Calculated properties

Within r²SCAN, LiPdTe (space group F-43m) is found to have an intraband plasma energy at the r2SCAN level of 5.62 eV, a ρ(300 K) for 8 nm × 8 nm wire from r2SCAN of 32.0 μΩ cm, a phonon contribution to the resistivity at 77 K (Ziman formula, r2SCAN meta-GGA) of 3.82 μΩ cm, a temperature coefficient of the phonon-limited resistivity at 300 K in r2SCAN of 0.352 % per K, a τ_Drude (300 K, r2SCAN) of 7.8 fs and a ρ_max/ρ_min over crystal directions in r2SCAN of 1.

LaIrSiH (space group P4/nmm) was studied in r²SCAN, where its intraband plasma energy at the r2SCAN level equals 3.43 eV, its ρ(300 K) for 8 nm × 8 nm wire from r2SCAN equals 62.0 μΩ cm, its phonon contribution to the resistivity at 77 K (Ziman formula, r2SCAN meta-GGA) equals 6.66 μΩ cm, its phonon-limited TCR at 300 K equals 0.40 % per K, its τ_Drude (300 K, r2SCAN) equals 9.7 fs and its ρ_max/ρ_min over crystal directions in r2SCAN equals 1.01.

V2CP MAX phase (space group P63/mmc) was studied in r²SCAN, where its intraband plasma energy at the r2SCAN level equals 4.18 eV, its ρ(300 K) for 8 nm × 8 nm wire from r2SCAN equals 28.2 μΩ cm, its phonon contribution to the resistivity at 77 K (Ziman formula, r2SCAN meta-GGA) equals 1.07 μΩ cm, its temperature coefficient of the phonon-limited resistivity at 300 K in r2SCAN equals 0.46 % per K, its τ_Drude (300 K, r2SCAN) equals 14.5 fs and its ρ_max/ρ_min over crystal directions in r2SCAN equals 1.47.

MgAg2Cd (space group Fm-3m) was studied in r²SCAN, where its intraband plasma energy at the r2SCAN level equals 8.75 eV, its ρ(300 K) for 8 nm × 8 nm wire from r2SCAN equals 14.8 μΩ cm, its phonon contribution to the resistivity at 77 K (Ziman formula, r2SCAN meta-GGA) equals 0.93 μΩ cm, its temperature coefficient of the phonon-limited resistivity at 300 K in r2SCAN equals 0.35 % per K, its τ_Drude (300 K, r2SCAN) equals 14.3 fs and its ρ_max/ρ_min over crystal directions in r2SCAN equals 1.

Within r²SCAN, BaPdBi (space group P-6m2) is found to have an intraband plasma energy at the r2SCAN level of 4.02 eV, a ρ(300 K) for 8 nm × 8 nm wire from r2SCAN of 44.2 μΩ cm, a phonon contribution to the resistivity at 77 K (Ziman formula, r2SCAN meta-GGA) of 10.35 μΩ cm, a temperature coefficient of the phonon-limited resistivity at 300 K in r2SCAN of 0.34 % per K, a τ_Drude (300 K, r2SCAN) of 6.8 fs and an electrical resistivity anisotropy ratio (max/min) of 8.79.

TlCu2S2 (space group I4/mmm) was studied in r²SCAN, where its intraband plasma energy at the r2SCAN level equals 2.89 eV, its ρ(300 K) for 8 nm × 8 nm wire from r2SCAN equals 49.0 μΩ cm, its phonon contribution to the resistivity at 77 K (Ziman formula, r2SCAN meta-GGA) equals 6.55 μΩ cm, its temperature coefficient of the phonon-limited resistivity at 300 K in r2SCAN equals 0.37 % per K, its Drude relaxation time at 300 K equals 13.8 fs and its ρ_max/ρ_min over crystal directions in r2SCAN equals 2.92.

Within r²SCAN, anti-NiAs-type NbN is found to have an intraband plasma energy at the r2SCAN level of 3.10 eV, a ρ(300 K) for 8 nm × 8 nm wire from r2SCAN of 30.9 μΩ cm, a phonon contribution to the resistivity at 77 K (Ziman formula, r2SCAN meta-GGA) of 1.25 μΩ cm, a temperature coefficient of the phonon-limited resistivity at 300 K in r2SCAN of 0.46 % per K, a τ_Drude (300 K, r2SCAN) of 28.6 fs and a ρ_max/ρ_min over crystal directions in r2SCAN of 1.28. Experiment gives NbN (Fm-3m) a plasma energy of 9.15 eV (film, Drude-Lorentz fit to a published dielectric function).

Within r²SCAN, Ti6IrSb (space group Pm-3) is found to have an intraband plasma energy at the r2SCAN level of 2.83 eV, a ρ(300 K) for 8 nm × 8 nm wire from r2SCAN of 176.6 μΩ cm, a phonon contribution to the resistivity at 77 K (Ziman formula, r2SCAN meta-GGA) of 28.10 μΩ cm, a temperature coefficient of the phonon-limited resistivity at 300 K in r2SCAN of 0.36 % per K, a Drude relaxation time at 300 K of 3.8 fs and a ρ_max/ρ_min over crystal directions in r2SCAN of 1.

ScTi2N2 (space group Immm) was studied in r²SCAN, where its intraband plasma energy at the r2SCAN level equals 3.98 eV, its ρ(300 K) for 8 nm × 8 nm wire from r2SCAN equals 35.7 μΩ cm, its phonon contribution to the resistivity at 77 K (Ziman formula, r2SCAN meta-GGA) equals 1.37 μΩ cm, its temperature coefficient of the phonon-limited resistivity at 300 K in r2SCAN equals 0.473 % per K, its τ_Drude (300 K, r2SCAN) equals 11.6 fs and its electrical resistivity anisotropy ratio (max/min) equals 1.35.

AuCu3-type YIn3 (space group Pm-3m) was studied in r²SCAN, where its intraband plasma energy at the r2SCAN level equals 6.56 eV, its ρ(300 K) for 8 nm × 8 nm wire from r2SCAN equals 28.7 μΩ cm, its phonon contribution to the resistivity at 77 K (Ziman formula, r2SCAN meta-GGA) equals 2.62 μΩ cm, its temperature coefficient of the phonon-limited resistivity at 300 K in r2SCAN equals 0.35 % per K, its τ_Drude (300 K, r2SCAN) equals 8.6 fs and its ρ_max/ρ_min over crystal directions in r2SCAN equals 1.

Within r²SCAN, MgRh2Ge (space group Fm-3m) is found to have an intraband plasma energy at the r2SCAN level of 4.40 eV, a ρ(300 K) for 8 nm × 8 nm wire from r2SCAN of 45.0 μΩ cm, a resistivity due to phonon scattering at 77 K, calculated with Ziman's formula of 1.50 μΩ cm, a temperature coefficient of the phonon-limited resistivity at 300 K in r2SCAN of 0.361 % per K, a τ_Drude (300 K, r2SCAN) of 26.2 fs and a ρ_max/ρ_min over crystal directions in r2SCAN of 1.

Within r²SCAN, NbSiAs (space group P4/nmm) is found to have an intraband plasma energy at the r2SCAN level of 2.14 eV, a ρ(300 K) for 8 nm × 8 nm wire from r2SCAN of 82.4 μΩ cm, a phonon contribution to the resistivity at 77 K (Ziman formula, r2SCAN meta-GGA) of 5.26 μΩ cm, a temperature coefficient of the phonon-limited resistivity at 300 K in r2SCAN of 0.38 % per K, a Drude relaxation time at 300 K of 26.0 fs and a ρ_max/ρ_min over crystal directions in r2SCAN of 1.38.

A15 Nb3Te was studied in r²SCAN, where its intraband plasma energy at the r2SCAN level equals 4.58 eV, its ρ(300 K) for 8 nm × 8 nm wire from r2SCAN equals 51.0 μΩ cm, its resistivity due to phonon scattering at 77 K, calculated with Ziman's formula equals 4.89 μΩ cm, its temperature coefficient of the phonon-limited resistivity at 300 K in r2SCAN equals 0.37 % per K, its τ_Drude (300 K, r2SCAN) equals 6.8 fs and its ρ_max/ρ_min over crystal directions in r2SCAN equals 1.

Within r²SCAN, Li2CaCu2As2 (space group R-3m) is found to have an intraband plasma energy at the r2SCAN level of 1.79 eV, a ρ(300 K) for 8 nm × 8 nm wire from r2SCAN of 116.3 μΩ cm, a phonon contribution to the resistivity at 77 K (Ziman formula, r2SCAN meta-GGA) of 9.87 μΩ cm, a temperature coefficient of the phonon-limited resistivity at 300 K in r2SCAN of 0.373 % per K, a Drude relaxation time at 300 K of 23.5 fs and a ρ_max/ρ_min over crystal directions in r2SCAN of 1.92.

TlCu4S3 (space group P4/mmm) was studied in r²SCAN, where its intraband plasma energy at the r2SCAN level equals 2.22 eV, its ρ(300 K) for 8 nm × 8 nm wire from r2SCAN equals 97.4 μΩ cm, its phonon contribution to the resistivity at 77 K (Ziman formula, r2SCAN meta-GGA) equals 19.15 μΩ cm, its temperature coefficient of the phonon-limited resistivity at 300 K in r2SCAN equals 0.35 % per K, its τ_Drude (300 K, r2SCAN) equals 10.3 fs and its electrical resistivity anisotropy ratio (max/min) equals 5.15.

Within r²SCAN, RhAgH2 (space group R-3m) is found to have an intraband plasma energy at the r2SCAN level of 5.69 eV, a ρ(300 K) for 8 nm × 8 nm wire from r2SCAN of 16.9 μΩ cm, a phonon contribution to the resistivity at 77 K (Ziman formula, r2SCAN meta-GGA) of 0.97 μΩ cm, a phonon-limited TCR at 300 K of 0.52 % per K, a τ_Drude (300 K, r2SCAN) of 19.7 fs and a ρ_max/ρ_min over crystal directions in r2SCAN of 1.03.

Within r²SCAN, SrIn2 (space group P63/mmc) is found to have an intraband plasma energy at the r2SCAN level of 1.61 eV, a phonon contribution to the resistivity at 77 K (Ziman formula, r2SCAN meta-GGA) of 8.76 μΩ cm, a temperature coefficient of the phonon-limited resistivity at 300 K in r2SCAN of 0.35 % per K, a τ_Drude (300 K, r2SCAN) of 43.9 fs, a ρ_max/ρ_min over crystal directions in r2SCAN of 2.26 and an electrical resistivity due to phonon scattering at 300 K in the direction of highest conductivity, calculated with r²SCAN of 35.00 μΩ cm.

Within r²SCAN, Hf3Pb (space group I4/mmm) is found to have an intraband plasma energy at the r2SCAN level of 3.94 eV, a ρ(300 K) for 8 nm × 8 nm wire from r2SCAN of 53.6 μΩ cm, a phonon contribution to the resistivity at 77 K (Ziman formula, r2SCAN meta-GGA) of 7.69 μΩ cm, a temperature coefficient of the phonon-limited resistivity at 300 K in r2SCAN of 0.35 % per K, a τ_Drude (300 K, r2SCAN) of 8.3 fs and a ρ_max/ρ_min over crystal directions in r2SCAN of 1.27.

β-MoGe2 (space group I4/mmm) was studied in r²SCAN, where its intraband plasma energy at the r2SCAN level equals 2.16 eV, its ρ(300 K) for 8 nm × 8 nm wire from r2SCAN equals 38.9 μΩ cm, its phonon contribution to the resistivity at 77 K (Ziman formula, r2SCAN meta-GGA) equals 2.88 μΩ cm, its temperature coefficient of the phonon-limited resistivity at 300 K in r2SCAN equals 0.38 % per K, its τ_Drude (300 K, r2SCAN) equals 39.2 fs and its ρ_max/ρ_min over crystal directions in r2SCAN equals 1.66.

Ca3Ir4Ga4 (space group I-43m) was studied in r²SCAN, where its intraband plasma energy at the r2SCAN level equals 2.09 eV, its ρ(300 K) for 8 nm × 8 nm wire from r2SCAN equals 122.9 μΩ cm, its phonon contribution to the resistivity at 77 K (Ziman formula, r2SCAN meta-GGA) equals 15.09 μΩ cm, its temperature coefficient of the phonon-limited resistivity at 300 K in r2SCAN equals 0.35 % per K, its Drude relaxation time at 300 K equals 14.0 fs and its ρ_max/ρ_min over crystal directions in r2SCAN equals 1.

LuPd2Au (space group I4/mmm) was studied in r²SCAN, where its intraband plasma energy at the r2SCAN level equals 4.40 eV, its ρ(300 K) for 8 nm × 8 nm wire from r2SCAN equals 23.2 μΩ cm, its phonon contribution to the resistivity at 77 K (Ziman formula, r2SCAN meta-GGA) equals 1.43 μΩ cm, its temperature coefficient of the phonon-limited resistivity at 300 K in r2SCAN equals 0.35 % per K, its Drude relaxation time at 300 K equals 34.1 fs and its ρ_max/ρ_min over crystal directions in r2SCAN equals 1.14.

Within r²SCAN, YbRhIn5 (space group P4/mmm) is found to have an intraband plasma energy at the r2SCAN level of 4.47 eV, a ρ(300 K) for 8 nm × 8 nm wire from r2SCAN of 26.4 μΩ cm, a phonon contribution to the resistivity at 77 K (Ziman formula, r2SCAN meta-GGA) of 2.62 μΩ cm, a temperature coefficient of the phonon-limited resistivity at 300 K in r2SCAN of 0.35 % per K, a τ_Drude (300 K, r2SCAN) of 18.8 fs and an electrical resistivity anisotropy ratio (max/min) of 1.42.

Within r²SCAN, LiNiSb2 (space group P-3m1) is found to have an intraband plasma energy at the r2SCAN level of 5.09 eV, a ρ(300 K) for 8 nm × 8 nm wire from r2SCAN of 26.7 μΩ cm, a phonon contribution to the resistivity at 77 K (Ziman formula, r2SCAN meta-GGA) of 2.60 μΩ cm, a temperature coefficient of the phonon-limited resistivity at 300 K in r2SCAN of 0.36 % per K, a τ_Drude (300 K, r2SCAN) of 13.2 fs and a ρ_max/ρ_min over crystal directions in r2SCAN of 2.63.

Within r²SCAN, Ba2PtH4 (space group I4/mmm) is found to have an intraband plasma energy at the r2SCAN level of 3.09 eV, a ρ(300 K) for 8 nm × 8 nm wire from r2SCAN of 52.0 μΩ cm, a phonon contribution to the resistivity at 77 K (Ziman formula, r2SCAN meta-GGA) of 6.14 μΩ cm, a temperature coefficient of the phonon-limited resistivity at 300 K in r2SCAN of 0.42 % per K, a τ_Drude (300 K, r2SCAN) of 15.3 fs and a ρ_max/ρ_min over crystal directions in r2SCAN of 2.53.